BiTiBaNaO6 (F-43m), at a pressure of 12 GPa / DFT (LDA) / volume 12.0 Å³ per atom
Cs3Cu8Se6 (cesium copper selenide) (C2/m), ε_biax = +1% in the (001) plane / PET-OMat-S (machine-learned potential) / volume 23.2 Å³ per atom [measured: unstrained Cs3Cu8Se6 (C2/m): volume = 22.98 Å³/atom (diffraction)]
HfPt2S6 (hafnium platinum sulfide) (C2/m) / PBE+D3(BJ) / density 7.263 g/cm³ / mean distance to the nearest neighbour 2.417 Å / lattice constant a 17.83 Å / lattice constant b 3.577 Å / lattice constant c 5.459 Å / β of the conventional cell 91.58 °
ordered W0.5Mo0.5Si2 (P2) / HSE03 / calculated band gap 0.25 eV
ordered AlSb0.25P0.75 (P-43m), lattice fixed to that of Al4AsP3 / GFN1-xTB (tight binding) / shear modulus (Hill average) 30.95 GPa / Young's modulus (Hill average) 82.25 GPa / elastic constant C11 107.8 GPa / elastic constant C12 66.06 GPa / elastic constant C44 40.30 GPa / Poisson's ratio (Hill average) 0.329
BiRuO3 (bismuth ruthenium oxide) (R3c), ε_biax = +2% in the (11-20) plane / MACE-MPA-0 (machine-learned potential) / energy relative to the unstrained cell 3.429 meV/atom / mean in-plane stress, positive in tension 2.127 GPa
ordered InSb0.5As0.5 (P-4m2), ε_biax = +1% in the (001) plane / DFT (LDA) / energy relative to the unstrained cell 1.115 meV/atom / mean in-plane stress, positive in tension 0.589 GPa
AlAuTeSe (P4/nmm), ε_biax = -1% in the (001) plane / rev-vdW-DF2 / strain normal to the (001) plane 1.556 %
21R-SiC (R3m), -1% biaxial strain in the (0001) plane / GFN1-xTB (tight binding) / hole mass (harmonic mean over directions) 1.014 m_e / energy relative to the unstrained cell 3.533 meV/atom / mean in-plane stress, positive in tension -5.092 GPa [measured: unstrained SiC (α, P63mc): hole mass = 1 m_e (weighted average)]
BaLa2V5 (P63/mmc) / DFT-PBE / energy of formation 0.56 eV per atom
MgPb2S3 (Pmn21) / DFT-PBE (remark: doubtful: it includes the strain energy of another functional's geometry) / energy of formation -0.79 eV per atom
BiCuOTe (P4/nmm) / DFT-PBEsol / energy of formation -0.60 eV per atom
ordered Ga0.5Al0.5As0.5Sb0.5 (Pmm2) / DFT-PBEsol / energy of formation -0.21 eV per atom
BiLiTeO6 (Imma), ε_biax = +0.5% in the (001) plane / DFT-PBEsol / volume 15.6 Å³ per atom
InAlO3 (indium aluminum oxide) (R3c) / DFT-PBEsol / elastic constant C13 92.36 GPa / elastic constant C33 250.9 GPa / elastic constant C44 93.61 GPa / Poisson's ratio (Hill average) 0.263 / longitudinal speed of sound in a polycrystal 7.164 km/s / transverse speed of sound in a polycrystal 4.061 km/s
intermetallic EuMg2Bi2 (P-3m1), ε_biax = +0.8% in the (0001) plane / DFT (LDA) / density of states within about 0.2 eV of the Fermi level 0.722 states/eV per atom / spin polarisation near the Fermi level 96.91 % / largest spin moment on one atom 6.823 μB